Formula & Symmetry & Case & Theory & Theoretical band gap [eV] & experiment \\
\hline
InGaAs$_2$ (11$\bar{2}$0) & P3m1 & 8.4-Å-thick slab & optB88-vdW & 1.13 & Ga0.5In0.5As (alloy): band gap 0.8 eV (polycrystal, 100 K, direct, n = 5e16 to 2.5e18 cm-3, photoconductivity) \\
HfO2 & - & (100) film, about 9 Å thick, with Zr for the outermost Hf & LDA & 2.99 & - \\
ZnSiN$_2$ (11$\bar{2}$0) & R3m & 9.2-Å-thick slab & HSE03 & 2.13 & - \\
CdZnO2 & - & (11-20) film, about 8 Å thick (on the ordered crystal's own axes), with Sn for the outermost Cd & LDA & 1.34 & - \\
1T-PtSe$_2$ & - & two-dimensional crystal, 2-layer slab & PBE & 0.27 & PtSe2 (1T monolayer, P-3m1): band gap 1.79 eV (monolayer, film, scanning tunneling spectroscopy) \\
Bi$_2$O$_2$Se (101) & I4/mmm & 3.7-Å-thick slab & HSE06@PBE & 2.43 & - \\
Cu3Sn & - & (0001) film, about 8 Å thick, with Ir for the outermost Sn & HSEsol & 0.00 & - \\
PtAu & P4/mmm & - & r²SCAN+D3(BJ) & 0.00 & Au0.5Pt0.5 (alloy): band gap 0 eV (metallic, no gap) \\
CoNiGe$_2$ (010) & Pmc2$_1$ & 6.0-Å-thick slab & rev-vdW-DF2 & 0.00 & - \\
SrZnO$_2$ & Pnma & - & HSE06@PBE & 3.97 & SrZnO2 (Pnma): band gap 3.95 eV (nanostructure, optical absorption edge) \\
ScInO$_3$ & P$\bar{3}$m1 & - & PBE & 0.79 & - \\
rhombohedral InSe & - & - & PBE0 & 1.51 & band gap 1.32 eV (rhombohedral, indirect) \\
rocksalt PbTe (001) & - & 12.9-Å-thick slab & HSE06 & 1.50 & bulk PbTe (rock salt, Fm-3m): band gap 0.19 eV (4 K, earlier experiment) \\
MgZn3O4 & - & (010) film, about 8 Å thick ({110} on the underlying tetragonal axes), with Cd for the outermost Zn & PBE & 0.00 & - \\
Sr$_2$SeS & P4/mmm & - & LDA & 1.98 & - \\
Ti$_2$AgCu & P4mm & - & r²SCAN+SOC & 0.00 & - \\